hexagonal close-packed Y, at a pressure of 4 GPa
functional: GGA-PBE
resistivity times mean free path, ρλ (in the basal plane): 13.12 10⁻¹⁶ Ω m²
resistivity times mean free path, ρλ (along c): 5.805 10⁻¹⁶ Ω m²

B2 CoFe
functional: GGA-PBE
remark: without LO-TO splitting
highest zone-center phonon: 246 cm-1

Ga7P6As [Cm]
functional: GFN1-xTB (tight binding)
volume: 22.7 Å³/atom

TiSi (titanium silicide) [Cmmm], -1% (001) biaxial strain
functional: DFT-LDA
density of states within about 0.2 eV of the Fermi level: 0.506 states/eV per atom
energy relative to the unstrained cell: 1.735 meV/atom
mean in-plane stress, positive in tension: -2.221 GPa

AuCu3Sn4 intermetallic [Pmma], +1% (001) biaxial strain
functional: r2SCAN meta-GGA
lattice constant a: 5.287 Å
lattice constant b: 4.217 Å
lattice constant c: 14.39 Å
density: 8.928 g/cm³
mean distance to the nearest neighbour: 2.671 Å
shortest distance from Au to its first shell of neighbours: 2.643 Å

ordered Sc0.5In0.5N [P4/mmm]
functional: PET-OMat-S (machine-learned potential)
lowest optical phonon at the zone centre (negative if imaginary): 152.5 cm⁻¹

hexagonal Li3Sb [P63/mmc], at a pressure of 1.5 GPa
functional: GGA-PBEsol
static dielectric constant: 11.9

SnGeO4 [P2/c], +1% biaxial strain in the (001) plane
functional: PET-MAD-S 1.6 (machine-learned potential)
energy relative to the unstrained cell: 2.481 meV/atom
mean in-plane stress, positive in tension: 3.686 GPa

hexagonal GeSb4Te7
functional: LDA (VWN)
remark: doubtful: the gap is so narrow that the bands may be crossed or inverted
calculated smallest direct gap: 0.114 eV

alpha-LiH2N [I-4], -1.5% (110) biaxial strain
functional: r2SCAN meta-GGA
volume: 7.7 Å³/atom
experiment: unstrained LiH2N (I-4): volume = 8.15 Å³/atom (diffraction)

ordered Sn0.5Si0.5Ge2Pb [Amm2], -0.75% (010) biaxial strain
functional: r2SCAN meta-GGA
longest distance from Sn to its first shell of neighbours: 2.660 Å
strain normal to the (010) plane: 0.444 %

ordered Sn0.1Si0.4Ge0.5 [I-4m2], -1.2% (001) biaxial strain
functional: PET-OMat-S (machine-learned potential)
lowest optical phonon at the zone centre (negative if imaginary): 52.71 cm⁻¹

NiTi2P2O10 [P21/c]
functional: PBE+U
largest spin moment on one atom: 1.800 μB

MgZn5As4 [P-42m]
functional: GGA-PBE
volume: 21.5 Å³/atom

ErNbO4 (erbium niobium oxide) [I-4m2], +2% (001) biaxial strain
functional: HSE06 hybrid DFT
magnetic moment: 0.50 μB/atom

ordered Al0.5Ga0.5P [P-4m2], -2.25% uniaxial strain parallel to [110]
functional: GFN1-xTB (tight binding)
remark: without LO-TO splitting
highest zone-center phonon: 374 cm-1

ZrO2 [P42/nmc], +3% biaxial strain in the (001) plane
functional: GGA-PBE
lattice constant a: 3.731 Å
lattice constant c: 5.226 Å
density: 5.624 g/cm³
mean distance to the nearest neighbour: 2.108 Å
shortest distance from Zr to its first shell of neighbours: 2.108 Å
longest distance from Zr to its first shell of neighbours: 2.108 Å
experiment: unstrained ZrO2 (P42/nmc): a = 3.599, c = 5.159 Å (powder X-ray diffraction); unstrained ZrO2 (tetragonal, P42/nmc): density = 6.1 g/cm³ (theoretical density)

HfN [Fm-3m], on the lattice of InN
functional: GGA-PBE
mean distance to the nearest neighbour: 2.350 Å
mean distance from the Hf site to its 6 nearest neighbours: 2.350 Å

CaSc2Sn2 intermetallic [P4mm], at a pressure of 4 GPa
functional: PET-MAD-S 1.6 (machine-learned potential)
volume: 31.7 Å³/atom

Hf5C2N3 [R-3m]
functional: PET-MAD-S 1.6 (machine-learned potential)
remark: without LO-TO splitting
highest zone-center phonon: 605 cm-1

Si3C2Ge [I-4m2], -1.6% uniaxial strain along [110]
functional: PET-OMAD-S (machine-learned potential)
volume: 13.1 Å³/atom

Y3Sc2Al2N7 (yttrium scandium aluminum nitride) [R3m], -0.5% (0001) biaxial strain
functional: GGA-PBE
volume: 11.9 Å³/atom

Li4AgF5 (lithium silver fluoride) [R-3m]
functional: PET-MAD-S 1.6 (machine-learned potential)
elastic constant C44: 2.34 GPa

GeSi2 [P-3m1], +1% (0001) biaxial strain
functional: r2SCAN meta-GGA
hole mass (harmonic mean over directions): 0.211 m_e
energy relative to the unstrained cell: 2.774 meV/atom
mean in-plane stress, positive in tension: 2.083 GPa

Ta2O5 (tantalum oxide) [I4/mmm]
functional: GGA-PBEsol
calculated smallest direct gap: 1.590 eV
experiment: Ta2O5 (Amm2): band gap = 4.0 eV (powder, diffuse reflectance)

ordered In0.75Ga0.25Te0.25Se0.75 [Pm], biaxially strained by -2.25% in the (001) plane, cell otherwise fixed
functional: PBEsol+D3
electron effective mass: 0.10 m_e

BaZrS3 [Pnma], on the lattice of BaZrSe3
functional: GGA-PBEsol
elastic Debye temperature: 250.1 K

SiSn [R3m]
functional: GGA-PBEsol
density of states within about 0.2 eV of the Fermi level: 0.113 states/eV per atom

Nb3WPd4Si4 (niobium tungsten palladium silicide) [Pm]
functional: GGA-PBEsol
density of states within about 0.4 eV of the Fermi level: 0.531 states/eV per atom

In4Al2N5P [Cm], +1.2% (001) biaxial strain
functional: GGA-PBEsol
longest distance from In to its first shell of neighbours: 2.437 Å
strain normal to the (001) plane: -0.838 %

Sr2GdReO6 (strontium gadolinium rhenium oxide) [Fm-3m]
functional: PBE+U
formation energy: -2.94 eV/atom

LaLuY2O6 (lanthanum lutetium yttrium oxide) [P3m1]
functional: GGA-PBE
volume: 14.2 Å³/atom